Simulation summary

## m-Li2ZrO3, (001) in-plane biaxial strain of -1.5%
rigid-ion Morse (force field) results
volume: 10 Å^3/atom

## W3MoO12 in No. 107, -0.8% [001] uniaxial strain
PET-OMat-S (machine-learned potential) results
strain energy per atom: 0.635 meV/atom
uniaxial stress (+ tensile, − compressive): -1.800 GPa

## Nb2O2F3 in No. 15, (001) in-plane biaxial strain of +3%
GGA-PBE results
remark: doubtful
N(E) within ~0.4 eV of EF: 0.397 states/eV per atom

## HfTaSi2 in R-3m, +2% uniaxial strain along [11-20]
GGA-PBEsol results
N(E) within ~0.2 eV of EF: 0.542 states/eV per atom
average Fermi velocity: 4.716 10⁵ m/s
strain energy per atom: 1.904 meV/atom
uniaxial stress (+ tensile, − compressive): 1.857 GPa

## NdLaAl2Si2 in Imm2
GGA-PBE results
N(E) within ~0.2 eV of EF: 2.923 states/eV per atom
spin polarization P close to the Fermi level: 88.55 %
highest spin moment of any atom: 3.110 μB

## rock salt TiN, +1% [110] uniaxial strain
MEAM (force field) results
frequency of the lowest Γ-point optical mode (negative values denote imaginary frequencies): 533.8 cm^-1

## Ga2Al3N5 in No. 160, strained +4.5% in shear between [11-20] and [1-100]
LDA results
theoretical lowest direct band-gap energy E_dir: 2.866 eV
lab value: Al0.6Ga0.4N (alloy, wurtzite, P63mc): band gap 4.72 eV (film, 295 K, optical transmission)

## W2PtNi in No. 47
r²SCAN results
transverse sound velocity vt of the polycrystalline aggregate: 2.309 km/s
Debye temperature (elastic): 318.6 K

## ZnHg5Te6 in P31m
GGA-PBEsol results
formation energy per atom: -0.2 eV per atom

## Rb2Ca2AsSb in No. 99
MACE-MPA-0 (machine-learned potential) results
B0: 22 GPa

## W2S3Se, sheet, +1.5% uniaxial strain along a shortest lattice vector
GGA-PBEsol results
remark: doubtful
EA: 3.6 eV

## wurtzite BAs in P63mc
GGA-PBE results
remark: without LO-TO splitting
top zone-centre optical mode: 685 cm^-1
lab value: BAs (zinc blende, F-43m): highest zone-centre phonon 698 cm⁻¹ (single crystal, 294 K, Raman spectroscopy)

## VO2(B) in C2/m
vdW-DF-cx results
net magnetization: 0.3 μB/atom

## W2Mo3 in No. 12, -1.5% [100] uniaxial strain
r²SCAN results
lattice parameter a: 10.05 Å
b lattice parameter: 3.172 Å
unit-cell parameter c: 7.048 Å
theoretical density: 13.87 g/cm³
average nearest-neighbor distance: 2.718 Å
minimum distance from W to its nearest neighbors: 2.717 Å

## fcc Ni
GGA-PBE results
Debye temperature (elastic): 490.2 K
lab value: Debye temperature 441 K (calorimetric, limit at 0 K)

## HfZrO4 in Pc, +1% biaxial strain in the (010) plane, other dimensions held
GGA-PBEsol results
frequency of the lowest Γ-point optical mode (negative values denote imaginary frequencies): 108.3 cm^-1
mean electronic dielectric constant ε∞: 5.108
mean long-wavelength refractive index: 2.260

## InGaAl2N4 in No. 156
LDA results
theoretical band gap: 1.4 eV

## Sn2Cd2S3Te, free-standing 2D crystal
PET-MAD-S 1.6 (machine-learned potential) results
remark: doubtful: it includes the strain energy of another functional's geometry
formation energy per atom: -0.4 eV per atom

## cubic double perovskite Sr2GaTaO6
rSCAN results
electron effective mass m*: 1.12 m_0

## GaN in P63/mmc
PET-OMAD-S (machine-learned potential) results
formation energy per atom: 0.0 eV per atom
lab value: GaN (P63mc): formation enthalpy -37.7 kcal/mol (standard heat of formation extracted from N2 equilibrium pressure curve, equilibrium N2 pressure)

## LaNi2As2 in P4/nmm
GGA-PBE results
formation energy per atom: -0.9 eV per atom

## beta-GaS, +0.75% [1-100] uniaxial strain
HSE06@PBE results
theoretical lowest direct band-gap energy E_dir: 2.480 eV
lab value: unstrained GaS (P63/mmc): smallest direct gap 2.83 eV (single crystal, 298 K, E0 reflection peak at zone centre, possibly excitonic, same for both polarizations)

## In2AlGaO6 in R3, at 9 GPa
GGA-PBEsol results
theoretical band gap: 2.4 eV

## Mg2CdPAs in No. 156, (0001) in-plane biaxial strain of -1.2%
SevenNet-l3i5 (machine-learned potential) results
strain energy per atom: 2.074 meV/atom
direction-averaged in-plane stress σip (positive for tension): -1.335 GPa

## Co3NiGeSi3 in No. 6
PW91 results
volume: 12 Å^3/atom

## Hf2ZrTiO8 in Amm2
TPSS results
remark: doubtful: it includes the strain energy of another functional's geometry
formation energy per atom: -3.4 eV per atom

## AlBP2 in No. 164, P = 8 GPa
GGA-PBE results
N(E) within ~0.2 eV of EF: 0.278 states/eV per atom

## KLiSe in No. 129, uniaxial ε_[100] = +1.6%, ε⊥ = 0
HSE results
theoretical band gap: 3.6 eV

## WGeSi in No. 107
SevenNet-l3i5 (machine-learned potential) results
remark: without LO-TO splitting
top zone-centre optical mode: 411 cm^-1

## TiW in No. 166
PET-OMat-S (machine-learned potential) results
volume: 17 Å^3/atom

## Al4Sb3As in No. 215
GGA-PBEsol results
remark: without LO-TO splitting
top zone-centre optical mode: 348 cm^-1

## Sr2RuPbO6 in No. 87
GGA-PBE results
remark: doubtful: it includes the strain energy of another functional's geometry
formation energy per atom: -1.7 eV per atom